Computed values

Al2SiTe [I-42d, no. 122] was studied in r²SCANh, where its calculated band gap equals 1.70 eV.
Within DD-r²SCANH with spin-orbit coupling, BeGeAsP [Cc, no. 9] is found to have a calculated band gap of 1.35 eV.
Mg2PbO4 [Pbam, no. 55] was studied in r2SCAN, where its calculated band gap equals 1.83 eV.
Within HSE06, Ag10Si4O13 [P-1, no. 2] is found to have a calculated band gap of 1.62 eV.
RuSi2 [Cmce, no. 64] was studied in HSE06, where its calculated band gap equals 1.12 eV.
double perovskite WNiBa2O6 was studied in r2SCAN, where its calculated band gap equals 3.05 eV. Measurements on it find a band gap of 3.2 eV (powder, UV-visible diffuse reflectance).
Within HSE06, CaCdSe2 [P4/nmm] is found to have a calculated band gap of 1.89 eV.
Within DD-r²SCANH with spin-orbit coupling, ScCuBa2O4 [P4/mmm, no. 123] is found to have a calculated band gap of 4.17 eV.
Within G0W0 with spin-orbit coupling, NaRbO [P4/nmm, no. 129] is found to have a calculated band gap of 4.44 eV.
BeGeP2 [I-42d] was studied in HSE06, where its calculated band gap equals 1.59 eV.
Pd2BaLi4 [P42/mnm, no. 136] was studied in r2SCAN, where its calculated band gap equals 0.00 eV.
Within TASK, WK2O4 [C2/m, no. 12] is found to have a calculated band gap of 6.17 eV.